Simulation summary

* Li4BaSb2 (P63/mmc): HSE06 computed direct band gap 1.67 eV
* CsHBr2 (R-3m): HSE06 computed direct band gap 5.69 eV
* CaBeC (Pnma): r²SCAN+rVV10 computed direct band gap 1.21 eV
* Sr2ZnMoO6 (I4/m): HSE06 computed direct band gap 3.79 eV
* Cu2CdB2O6 (P21/c): r2SCAN computed direct band gap 1.44 eV
* Ba2ZnTeO6 (Fm-3m): HSE06 computed direct band gap 2.62 eV, computed electronic band gap Eg with SOC included 2.62 eV; vs lab value: Ba2ZnTeO6 (12-layer polytype, R-3m): band gap = 3.52 eV (powder, UV-visible absorption)
* Sb2(AsO4)(PO4) (P2_1/m): r2SCAN computed direct band gap 4.21 eV
* LiZn4N3 (P3m1): HSE06 computed direct band gap 0.65 eV
* BrCl (P3_121): HSE06 computed direct band gap 2.56 eV
* CdZrF6 (Fm-3m): HSE06 computed direct band gap 8.60 eV
* TlBr3 (R-3m): HSE06 computed direct band gap 2.40 eV
* HgGaF4 (P2_1/c): HSE06 computed direct band gap 4.36 eV, computed electronic band gap Eg with SOC included 4.17 eV
* Bi2GeO5 (Cmc2_1): HSE06 computed direct band gap 3.87 eV; vs lab value: Bi2GeO5 (orthorhombic, Cmc21): optical gap = 3.35 eV (powder, nanostructure, from absorption edge near 370 nm, nanosheet microflowers, UV-vis diffuse reflectance)
* BaSrTi2O6 (Cm): r²SCAN+rVV10 computed direct band gap 2.74 eV; vs lab value: BaSrTi2O6 (alloy, Pm-3m): smallest direct gap = 3.96 eV (film, optical transmittance)
* Cd2InAlS4 (I-42m): HSE06 computed direct band gap 2.48 eV, crystal density 4.06 g/cc, decomposition energy (negative if stable) 109 meV/atom
* KAg(CN)2 (P-31c): HSE06 computed direct band gap 4.34 eV, crystal density 2.27 g/cc, decomposition energy (negative if stable) 183 meV/atom; vs lab value: density = 2.36 g/cm³ (298 K)
* SnGeSe3 (Cmc2_1): r2SCAN computed direct band gap 1.48 eV
* CsGaOBr2 (Pbcm): HSE06 computed direct band gap 4.73 eV
* YCuOS (Cmme): HSE06 computed direct band gap 2.26 eV
* monoclinic KClO3 (P2_1/m): HSE06 computed direct band gap 7.36 eV, crystal density 2.24 g/cc, decomposition energy (negative if stable) 145 meV/atom; vs lab value: band gap = 8.0 eV (reflection and photoemission yield spectra), density = 2.35 g/cm³ (specific gravity relative to water)
* Tl2Pb2Te3 (R-3m): HSE06 computed direct band gap 0.97 eV
* ErNbO4 (I41/amd): HSE06 (remark: 4f levels left out) computed direct band gap 5.75 eV
* Cs2Au2P2S6 (C2/m): HSE06 computed direct band gap 2.71 eV
* BiIBr2 (C2/m): HSE06 computed direct band gap 2.27 eV